Simulation summary

crystal & space group & theory & result & experimental value \\
\hline
cubic RhNaO$_{2}$ & Fd$\bar{3}$m & DFT-r2SCAN & average volume per atom 10.7 Å3/atom & RhNaO2 (R-3m): volume 10.75 Å³/atom (diffraction) \\
monoclinic CuKH$_{2}$ & C2/m & DFT-PBEsol & static k value 9.7 & - \\